Computed values

| Crystal | Symmetry | System | Method | Remark | Result | measured |
|---|---|---|---|---|---|---|
| Cd2Mg2S3Se | Pmm2 | - | HISS+SOC | - | theoretical band gap 3.20 eV | - |
| Ti₂Ge | No. 69 | - | PET-OMat-S (machine-learned potential) | - | highest zone-centre vibration of the computed cell 334.2 cm⁻¹ | - |
| MnCrB₂ | No. 38 | - | DFT-HSE06 | - | lowest optical phonon at the zone centre (negative if imaginary) 200.4 cm⁻¹ | - |
| α-PbO2-type stannic oxide | - | applied [010]–[100] shear of +1.8% | DFT-r2SCAN | - | static permittivity 11.7 | unstrained SnO2 (cassiterite, P42/mnm): static permittivity = 14 (natural mineral, dielectric-liquid separation method) |
| SrAg₂PbCl₆ | No. 148 | under 3 GPa | HISS | - | theoretical band gap 4.91 eV | - |
| Hf₂RuN₃ | No. 71 | - | rev-vdW-DF2 | - | density of states within about 0.2 eV of the Fermi level 0.250 states/eV per atom | - |
| stannite-type Cu₂CdGeTe₄ | - | under 2 GPa | DFT-r2SCAN | - | change in volume -3.510 % | - |
| Ir₂SOCl₂ | No. 6 | - | DFT (LDA) | doubtful: the cell and its end members may not have kept one structure | energy of mixing from IrSCl and IrOCl in the P3m1 structure 12.75 meV/atom | - |
| TaNbSi3C5 | P3m1 | - | PBEsol+DMFT | - | largest lasting moment of a d shell in the paramagnet 0.105 μB; largest instantaneous moment of a d shell 1.627 μB; mass enhancement of the quasiparticles 1.026 | - |
| WFe₃ | No. 221 | - | DFT-r2SCAN | without LO-TO splitting | top optical phonon 299 cm-1 | - |
| Sn2ZnSSe2 | P3m1 | - | M06-SX | - | theoretical band gap 0.80 eV | - |
| RhCu₂Al₃ | No. 164 | - | PET-MAD-S 1.6 (machine-learned potential) | - | lowest optical phonon at the zone centre (negative if imaginary) 102.7 cm⁻¹ | - |
| Ag₄S₃O₃ | No. 1 | - | DFT-r2SCAN | - | volume 16.8 Å³/atom | - |
| NbMoCN | No. 160 | under 10 GPa | rMS-RPBEl | - | density of states within about 0.2 eV of the Fermi level 0.364 states/eV per atom; mean Fermi velocity 5.564 10⁵ m/s | - |
| AlGa₃TeSe₂S | No. 6 | - | HISS+SOC | doubtful: it includes the strain energy of another functional's geometry | energy of mixing from Ga4TeSe2S and Al4TeSe2S in the Pm structure 4.138 meV/atom | - |
| Ti₂PdCu | No. 123 | - | DFT-PBEsol | without LO-TO splitting | top optical phonon 284 cm-1 | - |
| Sn3CdO4 | Amm2 | - | rVV10 | - | theoretical band gap 0.00 eV | - |
| Ta2AgCu | P4mm | - | DFT-r2SCAN | - | volume 16.4 Å³/atom | - |
| YZrPt₄Al₂ | No. 187 | - | DFT-PBEsol | without LO-TO splitting | top optical phonon 322 cm-1 | - |
| SrMgCu2Zn2 | P-3m1 | - | DFT-r2SCAN | - | lowest optical phonon at the zone centre (negative if imaginary) 83.84 cm⁻¹ | - |
| Cu₂ZnI₄ | No. 111 | - | DD-RSH-CAM | - | theoretical smallest direct gap 3.803 eV | Cu2ZnI4 (I-42m): band gap = 3.1 eV (film, optical absorption) |
| rhombohedral aluminium carbide | - | under biaxial strain of -1% in the (10-10) plane | DFT-r2SCAN | - | lattice constant a 3.339 Å; lattice constant c 24.68 Å; density 3.033 g/cm³; mean distance to the nearest neighbour 1.948 Å; shortest distance from Al to its first shell of neighbours 1.899 Å; longest distance from Al to its first shell of neighbours 2.178 Å | unstrained Al4C3 (D71, R-3m): density = 2.95 g/cm³; unstrained Al4C3 (D7_1, R-3m): a = 3.32, c = 24.95 Å |
| ordered BeSe₀.₅S₀.₅ | No. 74 | - | SCAN+rVV10 | - | hole mass (harmonic mean over directions) 0.659 m_e; energy of mixing from BeSe and BeS in the P4/nmm structure 1.411 meV/atom | - |
| La₂Ga₂AlAs₅ | No. 119 | - | DFT-PBEsol | - | volume 28.3 Å³/atom | - |
| Hf₃ZrN₂S₂ | No. 156 | - | DFT-PBEsol | - | bulk modulus 196 GPa | - |
| ordered Hf₀.₅Ti₀.₅Te₂ | No. 10 | under 6 GPa | rVV10 | - | theoretical band gap 0.00 eV | - |
| Sc₃SiTe₂ | No. 71 | - | DFT-HSE06 | - | density of states within about 0.2 eV of the Fermi level 0.327 states/eV per atom; shear modulus (Hill average) 45.03 GPa; Young's modulus (Hill average) 111.7 GPa; Poisson's ratio (Hill average) 0.240; longitudinal speed of sound in a polycrystal 5.184 km/s; transverse speed of sound in a polycrystal 3.033 km/s | - |
| Cs₂PbCl₂At₂ | No. 139 | - | PET-MAD-S 1.6 (machine-learned potential) | - | lowest optical phonon at the zone centre (negative if imaginary) 28.83 cm⁻¹ | - |
| Sc₃Ru₂Tl | No. 123 | in the Sc₃Ru₂Al lattice | SG4 | - | density of states within about 0.2 eV of the Fermi level 0.412 states/eV per atom | - |
| Al₂B₃As₃Sb₂ | No. 44 | - | DFT-PBEsol | without LO-TO splitting | top optical phonon 593 cm-1 | - |
| Y₂In₂S | No. 166 | - | OFR2 | - | density of states within about 0.2 eV of the Fermi level 0.615 states/eV per atom | - |
| MnZn2CoSe4 | P-42m | +1.5% uniaxial strain along [001], other dimensions held | DFT-r2SCAN | without LO-TO splitting | top optical phonon 253 cm-1 | - |